rSCAN gives HfPtSi (F-43m) (remark: doubtful: it includes the strain energy of another functional's geometry) a ΔE relative to Pnma of 56.22 meV per atom. OFR2 gives HfSi3C4 (R3m) an E_form of -0.17 eV/atom. HSE06 gives Ag2PbSiS2Se2 (C2) an average electron effective mass of 0.58 m0. r2SCAN gives the Au-In compound Au3In (Pmmn) (under biaxial strain of +1.5% in the (001) plane) an a-axis lattice constant of 4.763 Å, a lattice constant b of 6.111 Å, a c of 5.095 Å, a crystallographic density D_x of 15.80 g/cm3, a mean NN distance of 2.924 Å and a minimum first-shell distance around In of 2.928 Å. Experiment gives Au3In (Pmmn) a = 4.746, b = 5.864, c = 5.168 Å (diffraction, on the paper's own axes). PET-OMat-S (machine-learned potential) predicts that the hafnium vanadium aluminum carbide HfV3Al2C2 (P3m1) has an E_form of -0.53 eV/atom. r²SCAN+rVV10 predicts that the Ta-Pd compound TaPd2 (Immm) (under biaxial strain of -2.25% in the (100) plane, other dimensions fixed) has a N(E) within ~0.2 eV of E_F of 0.524 states/eV per atom, a ⟨v_F⟩ of 5.508 10⁵ m/s, a strain energy of 28.42 meV per atom and a ⟨σ_∥⟩ (tension positive) of -13.85 GPa. LDA predicts that the cesium sodium magnesium selenide CsNaMgSe2 (I-4m2) has a softest optical mode frequency at q = 0 (negative if unstable) of 52.76 cm^-1. PBEsol gives the Au-Ag-Cu compound Au3AgCu2 (P4/mmm) a N(E) within ~0.2 eV of E_F of 0.271 states/eV per atom. HSE06 gives the Ca-Zn-Sn compound CaZnSn (P63mc) (remark: without LO-TO splitting) an ω_max(Γ) of 223 cm^-1. HSE06 predicts that the lanthanum gallium carbide La3GaC (Pm-3m) (lattice fixed to that of Gd3GaC) (remark: without LO-TO splitting) has an ω_max(Γ) of 168 cm^-1. PBEsol predicts that the niobium vanadium selenide Nb3VSe10 (P1) has a theoretical band gap of 0.00 eV. PBEsol gives the Mg-Hf-Pt-Zn compound MgHfPt4Zn2 (P4/mmm) an E_form of -0.78 eV/atom. N12 predicts that zinc-blende CdSe (ε_[110] = +3%, uniaxial) has a mean atomic volume of 28.7 A^3/atom. As measured, unstrained CdSe (P63mc) has a volume of 28.05 Å³/atom (diffraction). r²SCAN0 gives BiSeO (I4/mmm) (ε_[001] = +1%, uniaxial) a theoretical minimum vertical band gap of 2.099 eV. PBEsol gives In2AlBAs4 (Amm2) (under biaxial strain of +2.25% in the (001) plane, other dimensions fixed) a strain energy of 10.47 meV per atom and a ⟨σ_∥⟩ (tension positive) of 3.126 GPa. PBEsol+DMFT gives Hf2CoSn3 (Cmmm) a largest persistent d-electron local moment in the paramagnet of 0.515 μB, a largest instantaneous d-electron local moment of 1.511 μB and a mass enhancement m*/m of 1.365. MS0 gives the barium calcium hafnium oxide BaCaHf2O6 (Imm2) an E_form of -3.56 eV/atom. PBEsol gives the cadmium zinc telluride Cd4Zn3Te7 (R3m) a directional harmonic mean hole mass ⟨1/m_h*⟩⁻¹ of 0.183 m0, a shear modulus (VRH average) of 17.09 GPa, an E_Hill of 45.41 GPa, a stiffness matrix element C11 of 69.34 GPa and a stiffness matrix element C12 of 31.42 GPa. HSE06 predicts that Ca2BiSb2 (Immm) has an E_form of -0.76 eV/atom. PBEsol gives K3Sc3Se2STe3 (Cm) (-0.8% uniaxial strain along [100]) (remark: doubtful) a static dielectric constant κ of 16.3. BEEF-vdW gives the barium osmium oxide BaOsO3 (Pm-3m) a mean atomic volume of 13.5 A^3/atom. LDA gives the Ta-Pt compound TaPt2 (Immm) (+2.4% shear, axes [100] and [010]) a N(E) within ~0.2 eV of E_F of 0.526 states/eV per atom and a ⟨v_F⟩ of 6.029 10⁵ m/s. PBEsol gives the rubidium chromium sulfide RbCrS2 (R3m) (under biaxial strain of +2% in the (10-10) plane) a mean atomic volume of 21.3 A^3/atom. r2SCAN predicts that ZrHf2Ru (P4mm) has an E_form of -0.33 eV/atom.